## TlCrF6 [R-3]
HISS results
net moment: 0.38 μB/atom

## C4H16Cl4FeN2 [P21/c]
LDA results
net moment: 0.15 μB/atom

## Ce2In2La [Imm2]
MS-PBEl results
net moment: 0.38 μB/atom

## Hf2Mn3Fe [R-3m]
BEEF-vdW results
net moment: 0.58 μB/atom

## BrCrSe [C2/m], at the lattice parameters of CrTeBr
r2SCAN+rVV10 results
net moment: 1.00 μB/atom

## MnRbSb [P4/nmm], at the lattice parameters of RbMnBi
PBEsol results
net moment: 1.44 μB/atom

## AgCo4Ir [P4/mmm]
mBEEF results
net moment: 1.33 μB/atom

## CoFe4NiPt6 [P4/mmm], under 2 GPa pressure
HSE06 results
net moment: 1.53 μB/atom

## SnReSe4 [P2/m]
r2SCAN results
net moment: 0.31 μB/atom

## Fe4GaN2Zn [P-6m2]
r2SCAN+rVV10 results
net moment: 0.93 μB/atom

## C4TaTi2V3 [P-3m1], under 8 GPa pressure
HISS results
remark: doubtful: the cell isn't fully relaxed
net moment: 0.29 μB/atom

## FeN2Zr4 [Cmcm], AFM, alternating (001) planes
PBEsol results
net moment: 0.01 μB/atom

## CdCrGa2Rh4 [P4/mmm]
HSE06 results
net moment: 0.00 μB/atom

## CrAl3 [I4/mmm]
LDA results
remark: not the ground state
net moment: 0.43 μB/atom

## Cu2FeGa [Fm-3m], under 6 GPa pressure
PBEsol results
net moment: 0.66 μB/atom

## LaCrCl2F4 [I4/mmm], +2% biaxial strain in the (001) plane
LDA results
net moment: 0.38 μB/atom

## Cu3FeNi3 [I4mm]
HSE06 results
remark: doubtful: it relaxed to a cell whose proportions differ from the given one's by over 8%
net moment: 0.79 μB/atom

## Br6MnTi [R-3]
PBEsol+SOC results
net moment: 0.62 μB/atom

## full-Heusler AlCo2Fe
r2SCAN results
net moment: 1.25 μB/atom
expt.: saturation moment per atom = 1.323 μB (L2_1 Heusler, partly disordered, SQUID magnetometry)

## C4Fe4U [I4/m]
LDA+SOC results
net moment: 0.02 μB/atom

## Ni2PtRu3 [P3m1]
r2SCAN results
net moment: 0.27 μB/atom

## CoFeZr [Imma]
GAM results
net moment: 1.01 μB/atom

## CrPt6Zr [P4/mmm]
r2SCAN results
net moment: 0.42 μB/atom

## Ca3NiMnO6 [R-3c], -2.4% biaxial strain in the (11-20) plane
TASK results
remark: not the ground state
net moment: 0.45 μB/atom